* infinite-layer SrCuO2 (P4/mmm, No. 123), +0.75% uniaxial strain along [001]: DFT (r2SCAN) lattice constant a 3.903 Å, lattice constant c 3.474 Å, density 5.747 g/cm³, mean distance to the nearest neighbour 2.117 Å, shortest distance from O to its first shell of neighbours 1.951 Å, longest distance from O to its first shell of neighbours 1.951 Å [observed: unstrained SrCuO2 (Cmcm): density = 5.32 g/cm³ (single crystal, X-ray density); unstrained SrCuO2 (P4/mmm): a = 3.928, c = 3.433 Å]
* RbKZnSe (F-43m, No. 216): hybrid DFT (HSE06) (remark: without LO-TO splitting) highest zone-center phonon 105 cm-1
* Au4Ag4Si (I4/mmm, No. 139): hybrid DFT (HSE06) (remark: doubtful: it relaxed to a cell whose proportions differ from the given one's by over 8%) formation energy 0.04 eV/atom
* Co2Nb3Ge4 (C2/m, No. 12): DFT (PBEsol) (remark: without LO-TO splitting) highest zone-center phonon 335 cm-1
* ZrTi2Pt3Si3 (P3m1, No. 156): HLE16 hole mass (harmonic mean over directions) 0.733 m_e
* Al8P5As3 (Amm2, No. 38), Amm2 order with 38% unlike pairs: DFT (PBEsol) calculated smallest direct gap 1.312 eV
* CrPt6Tl (P4/mmm, No. 123): DFT-LDA magnetic moment 0.27 μB/atom
* Nb3VS10 (Pm, No. 6): r2SCAN+D3(BJ) hole mass (harmonic mean over directions) 0.385 m_e
* ZrIr2Co (P4/mmm, No. 123), -2.4% biaxial strain in the (100) plane: mBEEF volume 13.8 Å³/atom
* GaB4P5 (R3m, No. 160), -1.5% biaxial strain in the (0001) plane, other dimensions held: PET-OMat-S (machine-learned potential) energy relative to the unstrained cell 5.630 meV/atom, mean in-plane stress, positive in tension -4.688 GPa
* Bi2S3 (Pccn, No. 56): hybrid DFT (HSE06) calculated band gap 2.36 eV [observed: Bi2S3 (Pnma): band gap = 1.3 eV (298 K)]
* Pt2Mo-type VNi2 (Immm, No. 71): DFT (PBEsol) density of states within about 0.2 eV of the Fermi level 0.856 states/eV per atom, mean Fermi velocity 3.492 10⁵ m/s
* kesterite Cu2ZnSnSe4: SG4 volume 22.6 Å³/atom [observed: Cu2ZnSnSe4 (I-42m): volume = 22.93 Å³/atom (diffraction)]
* β-CuCNS (R3m, No. 160), -3% biaxial strain in the (10-10) plane: DFT (r2SCAN) volume 16.6 Å³/atom [observed: unstrained CuCNS (Pbca): volume = 16.53 Å³/atom (diffraction)]
* NaAlSe2 (I-42d, No. 122), +1.6% uniaxial strain along [110], other dimensions held: optB86b-vdW calculated band gap 2.61 eV
* Cd2Zn4S5Te (P3, No. 143): PET-OMAD-S (machine-learned potential) lowest optical phonon at the zone centre (negative if imaginary) 52.10 cm⁻¹
* RuO4 (C2/c), +2% biaxial strain in the (001) plane, other dimensions held: DD-r2SCANH calculated band gap 4.86 eV
* NbMnNi2 (I4/mmm, No. 139), spins parallel: DFT (PBEsol) density of states within about 0.4 eV of the Fermi level 0.812 states/eV per atom, spin polarisation near the Fermi level -16.50 %, largest spin moment on one atom 2.027 μB
* Ti2Ir6B (Fm-3m, No. 225): PBEsol+SOC calculated band gap 0.00 eV
* NdBiSbO4Cl (I4/mmm): DFT (PBEsol) volume 16.2 Å³/atom
* Cd4SeTeS2 (Amm2), -0.8% biaxial strain in the (100) plane: PET-OMat-S+D3(BJ) (machine-learned potential) volume 28.1 Å³/atom
* SrCa2Cu9 (R-3m, No. 166), -1% biaxial strain in the (0001) plane: DFT (PBEsol) density of states within about 0.4 eV of the Fermi level 0.449 states/eV per atom, energy relative to the unstrained cell 1.558 meV/atom, mean in-plane stress, positive in tension -1.209 GPa
* Ni2Co3 (I4/mmm, No. 139), on the lattice of Rh2Co3: PBEsol+DMFT largest lasting moment of a d shell in the paramagnet 1.272 μB, largest instantaneous moment of a d shell 1.770 μB, mass enhancement of the quasiparticles 3.369
* CeNi (Cmcm, No. 63), +0.5% uniaxial strain along [010]: HISS calculated band gap 0.00 eV [observed: unstrained CeNi (Cmcm): band gap = 0 eV (a metal, no gap)]